marcasite-type ruthenium diantimonide | r²SCAN | volume 21 Å³/atom; vs experimental value: volume 21.05 Å³/atom (diffraction)